Calculated properties

formula; symmetry; system; experimental value; theory; result
tetragonal cadmium diarsenide; I4122, No. 98; point defect Pd_Cd, substituted fraction x = 1/16; -; r2SCAN; "lattice parameter a 8.024 Å; c lattice constant 4.693 Å; ⟨dNN⟩ (dopant site, 4-fold coordination) 2.513 Å; relative change in mean atomic volume -1.005 %"
tetragonal ScAg4; I4/m, No. 87; -; volume = 17.58 Å³/atom (diffraction); r2SCAN; volume per atom 17.7 Å^3/atom
Ca6IrAg5; Cmmm; (010) surface, 7.6 Å film; -; r2SCAN; theoretical electronic band gap 0.00 eV
magnesium aluminium oxide spinel; Fd-3m, No. 227; point defect Se_O, 3.12% Se doping; -; HSE06; "theoretical largest gap near EF 5.312 eV; theoretical occupied-unoccupied gap 5.312 eV"